Compound; Symmetry; Case; Functional; Remark; Result; measured
Al6CoNi3Pt2; Amm2; -; MS-B86bl; -; "density of states within about 0.4 eV of the Fermi level 0.402 states/eV per atom; spin polarisation near the Fermi level -7.60 %; largest spin moment on one atom 0.974 μB"; -
PbTh; P4/mmm; -; PBEsol+SOC; -; volume 28.8 Å³ per atom; PbTh (I41/amd): volume = 29.15 Å³/atom (diffraction)
CuGe2O5; P-1; on the lattice of CdGe2O5; AK13; doubtful; hole mass (harmonic mean over directions) 5.484 m_e; -
SnGeSe4; -; nanosheet; r²SCAN; -; electron affinity 5.60 eV; -
ZrO2; P42/nmc; +0.75% shear strain between [100] and [001]; r²SCAN; -; "energy relative to the unstrained cell 0.065 meV/atom; shear stress 0.223 GPa"; -
GeSc2Te4; R-3m; -; rev-vdW-DF2; -; volume 30.0 Å³ per atom; -
TiSSe; I2_12_12_1; -; optB88-vdW; -; mean electron mass 1.27 electron masses; -
SnZrNi2O6; R3; spins alternating (0001) planes; GGA-PBEsol; -; computed band gap 1.17 eV; -
NiIr3Si2; P-4m2; -; r²SCAN; -; computed band gap 0.00 eV; -
anticotunnite Li2O; -; -; HSE06; -; "lattice constant a 5.046 Å; lattice constant b 3.085 Å; lattice constant c 5.814 Å; density 2.193 g/cm³; mean distance to the nearest neighbour 1.938 Å; shortest distance from O to its first shell of neighbours 1.938 Å"; Li2O (Fm-3m): density = 2.013 g/cm³ (given as specific gravity)
MoAl8; I4/mmm; -; HSE06; -; lowest optical phonon at the zone centre (negative if imaginary) 97.95 cm⁻¹; -
half-Heusler PbPtHf; -; -; AM05; -; bulk modulus 142 GPa; -
Ni7PtCuFe3; Pmmm; -; r²SCAN; doubtful: it includes the strain energy of another functional's geometry; energy of formation -0.12 eV per atom; -
Pd2CaSiP; I4mm; -; PET-OMat-S (machine-learned potential); -; "elastic constant C44 45.87 GPa; Poisson's ratio (Hill average) 0.337; longitudinal speed of sound in a polycrystal 5.157 km/s; transverse speed of sound in a polycrystal 2.560 km/s; elastic Debye temperature 330.8 K"; -
IrNi5; P-62m; at 16 GPa; r²SCAN; -; "density of states within about 0.2 eV of the Fermi level 1.153 states/eV per atom; spin polarisation near the Fermi level -70.74 %; largest spin moment on one atom 0.831 μB"; -
ZnAl2HfN4; I-42m; -; PET-MAD-S 1.6 (machine-learned potential); -; volume 11.8 Å³ per atom; -
PtIrGe2Si2; R-3m; -; optB88-vdW; doubtful: it includes the strain energy of another functional's geometry; energy of formation -0.23 eV per atom; -
Mo2La2C3; C2/m; -; WC; -; volume 17.0 Å³ per atom; -
Sr2AsF; R-3m; -; GGA-PBEsol; -; hole mass (harmonic mean over directions) 0.536 m_e; -
NiCo2Mn; P4/mmm; -; GGA-PBEsol; -; "density of states within about 0.2 eV of the Fermi level 1.462 states/eV per atom; mean Fermi velocity 2.279 10⁵ m/s; spin polarisation near the Fermi level 41.43 %; shear modulus (Hill average) 136.2 GPa; Young's modulus (Hill average) 343.9 GPa; elastic constant C11 368.2 GPa"; -
PbBi2O6; P-31m; -; rMS-RPBEl; doubtful: it includes the strain energy of another functional's geometry; energy of formation -0.70 eV per atom; -
SnCuNiPd; Pmmm; +2.4% shear strain between [001] and [010]; LDA; -; lowest optical phonon at the zone centre (negative if imaginary) 113.3 cm⁻¹; -
Ga5CoFe4; P4/mmm; -1% biaxial strain in the (001) plane; BEEF-vdW; -; "density of states within about 0.2 eV of the Fermi level 0.982 states/eV per atom; spin polarisation near the Fermi level -68.90 %; largest spin moment on one atom 0.732 μB"; -
Sn4GeTe5; I4/mmm; -; HSE06; -; computed smallest direct gap 0.319 eV; -